Calculated properties

Ge4HfSnO8 (P2/m), neutral Ge vacancy (site 1 of 2), 42-atom cell, from the pure elements
functional: HSE06 hybrid DFT
E_f: 1.50 eV

U2Ir2Sn (P4/mbm), (100) surface, 3.8 Å film
functional: PBEsol+SOC
vacuum work function: 3.58 eV

Ba2WO5 (barium tungsten oxide) (Pnma, #62), point defect P_O (site 3 of 4), 1 in 20
functional: SOGGA
remark: doubtful: the moment doesn't fit the electron count, so bands are partly filled on this k-mesh
calculated maximum bandgap in the neighbourhood of the Fermi energy: 0.923 eV
calculated highest occupied to lowest unoccupied eigenvalue gap: 0.000 eV
experimental value: undoped Ba2WO5 (Pnma): band gap 3.9 eV (powder, UV-vis diffuse reflectance)

TiTa3Nb2Ge3 (titanium tantalum niobium germanide) (R3, #146)
functional: DFT (PBEsol)
density ρ: 10.45 g/cm³
mean nearest-neighbour (NN) spacing: 2.610 Å
cell parameter a: 5.664 Å
c lattice constant: 17.06 Å
average distance from Nb to its 6 nearest neighbors: 2.701 Å
average distance from Ta to its 6 nearest neighbors: 2.708 Å

Ta-Pt-Ni compound TaPt3Ni (C2/c, #15)
functional: SevenNet-0 (machine-learned potential)
bulk modulus B_0: 220 GPa

In8AlGaAs10 (indium aluminum gallium arsenide) (Cm, #8)
functional: MACE-MPA-0+D3(BJ) (machine-learned potential)
speed of sound (longitudinal, polycrystalline): 4.109 km/s
S-wave velocity of the polycrystalline material: 2.046 km/s
Debye temperature Θ_D from the average sound velocity: 226.6 K

Pd-Al compound PdAl2 (Pnma, #62), point defect Ga_Al (10-fold site), 1 in 16
functional: rev-vdW-DF2
density of states within about 0.4 eV of the Fermi energy: 0.220 states/eV per atom

Pd4Au2Cu5 (C2/m), (100) surface, 6.4 Å film
functional: DFT (PBEsol)
vacuum work function: 4.91 eV